DFT results

With PET-MAD-S 1.6 (machine-learned potential), we obtain for SnAg (#194) a cell volume per atom of 23.2 Å3/atom.

Calculations on In5CN4 (#87) with PET-OMAD-S (machine-learned potential) yield a bulk modulus B of 163 GPa.

With OFR2, we obtain for Zn3Sn (#221) (remark: doubtful) an average Fermi velocity of 13.28 10⁵ m/s.

Calculations on YCa2SbO6 (#225) with SCAN+rVV10 yield a cell volume per atom of 13.8 Å3/atom.

With rMS-RPBEl, we obtain for Bi2Se3O10 (#15) a calculated minimum vertical band gap of 3.868 eV.

Calculations on C24H28N2O4 (C2/c) (at 3 GPa) with optB88-vdW yield a calculated minimum vertical band gap of 1.443 eV.

With MACE-MPA-0 (machine-learned potential), we obtain for WMoRu5Ir (P1) a cell volume per atom of 14.5 Å3/atom.

With GGA-PBEsol, we obtain for In2WO6 (C2/m) a cell volume per atom of 12.4 Å3/atom.

With r²SCAN, we obtain for Ag5FCl4 (#139) a formation enthalpy of -0.69 eV per atom.

Calculations on Co (#225) with EAM (force field) yield a cell volume per atom of 11.3 Å3/atom. Experimentally, it has a volume of 11.13 Å³/atom (291 K, diffraction).

With PBE+U, we obtain for Ga3Co8Mn6Eu2 (#166) a cell volume per atom of 14.5 Å3/atom.

Calculations on Ni5B2 (#65) with r²SCAN yield a density of states within about 0.2 eV of the Fermi energy of 0.603 states/eV per atom, a spin polarisation in the vicinity of the Fermi level of -24.36 % and a largest atomic spin magnetic moment of 0.803 μB.

Calculations on Zn3CdS3Se (#25) with r²SCAN yield a length of lattice vector a of 3.932 angstrom, a unit cell dimension b of 3.932 angstrom, a unit-cell edge length c of 11.25 angstrom, a calculated density of 4.618 g/cc and an average nearest-neighbor distance ⟨dNN⟩ of 2.385 angstrom.

With HSEsol, we obtain for AlMnBi2O6 (#123) a calculated band-gap energy of 0.00 eV.

With HSE06+D3(BJ), we obtain for V2S5 (#11) (remark: doubtful) a calculated band-gap energy of 0.40 eV.

With r2SCAN+SOC, we obtain for InAuSc2 (#123) a formation enthalpy of -0.73 eV per atom.